{"formula": "orthorhombic hafnium oxide", "sg": "Pnma", "xc": "PBE0", "calculated smallest direct band-gap energy E_g,dir [eV]": 7.04, "mass density [g/cc]": 8.21, "expt.": "HfO2 (monoclinic, P21/c): smallest direct gap = 5.61 eV (powder, 300 K, diffuse reflectance); HfO2 (phase not stated): density = 10.1 g/cm³"}
{"formula": "monoclinic cesium thallium gallium telluride (Cs2TlGaTe4)", "sg": "C2/c", "xc": "HSE06", "calculated smallest direct band-gap energy E_g,dir [eV]": 1.41, "bandgap calculated with spin–orbit coupling (SOC) [eV]": 1.23}
{"formula": "rhombohedral BiBa2SbO6", "xc": "HSE06", "calculated smallest direct band-gap energy E_g,dir [eV]": 3.98}
{"formula": "cubic magnesium nickel oxide (Mg6NiO8)", "sg": "Fm-3m", "xc": "r2SCAN+U", "calculated smallest direct band-gap energy E_g,dir [eV]": 2.42}